Calculated properties

Formula, Space group, System, Method, Workfunction [eV], lab value
Ca4Mg, I4/m, "(101) surface, 11.1 Å film", PBEsol+D3(BJ), 2.75, -
1T-PdSe2(11-20) slab, -, 5.6 Å film, DFT-PBEsol, 5.23, "PdSe2 (puckered pentagonal layered, Pbca): work function = 4.88 eV (film, 20 layers, Kelvin probe force microscopy)"
ErZn, -, "(110) slab, about 7 Å thick", DFT (r2SCAN), 3.65, -
NbPt2Pd6(001) slab, "C2/m, monoclinic", 11.8 Å film, HISS, 5.01, -